{"compound": "InSc2F7", "space_group": "Cmmm, No. 65", "method": "PBEsol", "incompressibility [GPa]": 83}
{"compound": "ordered GaSe0.5S0.5", "space_group": "P2/m, No. 10", "method": "r2SCAN", "remark": "without LO-TO splitting", "maximum zone-center phonon frequency (no LO-TO splitting) [cm^-1]": 368, "experimental value": "GaSe0.5S0.5 (alloy, layered hexagonal, P63/mmc): highest zone-centre phonon = 340 cm⁻¹ (Raman spectroscopy)"}
{"compound": "WNa3O3F3", "space_group": "R3, No. 146", "system": "-1.2% uniaxial strain along [0001]", "method": "PBEsol", "lowest optical phonon frequency at Γ (imaginary shown as negative) [cm^-1]": 122.7, "average high-frequency dielectric constant": 2.498, "mean long-wavelength refractive index": 1.581, "Δn (ne − no)": -0.084}
{"compound": "MgTaIrZn", "space_group": "F-43m", "method": "SevenNet-0 (machine-learned potential)", "polycrystalline shear modulus in the Voigt-Reuss-Hill approximation [GPa]": 21.09, "E_VRH [GPa]": 60.65, "C11 [GPa]": 195.6, "C12 [GPa]": 146.2, "C44 [GPa]": 18.96, "Voigt-Reuss-Hill Poisson ratio ν_VRH": 0.438}
{"compound": "InAl4Sb4P", "space_group": "Cm", "method": "HSE06", "calculated E_gap [eV]": 1.27}
{"compound": "ordered Sn0.125Si0.875", "space_group": "P-43m, No. 215", "method": "LAK", "alloy formation energy referenced to the Fd-3m phases of silicon and tin [meV per atom]": 105.2}
{"compound": "Al2PtNb", "space_group": "P4/mmm, No. 123", "system": "+1.5% uniaxial strain along [001]", "method": "optB88-vdW", "remark": "without LO-TO splitting", "maximum zone-center phonon frequency (no LO-TO splitting) [cm^-1]": 322}
{"compound": "Co3Ag3Se5S", "space_group": "Cm, No. 8", "method": "r2SCAN", "highest zone-center phonon frequency of the computed cell [cm^-1]": 350.9}
{"compound": "Ga2PdCaGe", "space_group": "I4mm, No. 107", "method": "HSE03", "lowest optical phonon frequency at Γ (imaginary shown as negative) [cm^-1]": 102.8}
{"compound": "Au3RhTa4", "space_group": "I4/mmm, No. 139", "method": "AM05", "density of electronic states g(E) within roughly 0.2 eV on either side of the Fermi level [states/eV per atom]": 0.610}
{"compound": "YTeF", "space_group": "C2/m, No. 12", "method": "r2SCAN", "average volume per atom [Å^3/atom]": 24.5}
{"compound": "CdLiCl3", "space_group": "Pm-3m, No. 221", "method": "PBEsol", "lowest optical phonon frequency at Γ (imaginary shown as negative) [cm^-1]": -184.4}
{"compound": "Ti3VMo2Ru2N4", "space_group": "C2", "method": "optPBE-vdW", "calculated E_gap [eV]": 0.00}
{"compound": "ZnW4GeC2", "space_group": "P-6m2, No. 187", "method": "HSEsol", "density of electronic states g(E) within roughly 0.2 eV on either side of the Fermi level [states/eV per atom]": 0.328}
{"compound": "LaCu2Ga3", "space_group": "P6/mmm", "method": "HISS", "lowest optical phonon frequency at Γ (imaginary shown as negative) [cm^-1]": 90.41}
{"compound": "Al7ZnBa2", "space_group": "P-4m2, No. 115", "method": "HSE03", "calculated E_gap [eV]": 0.00}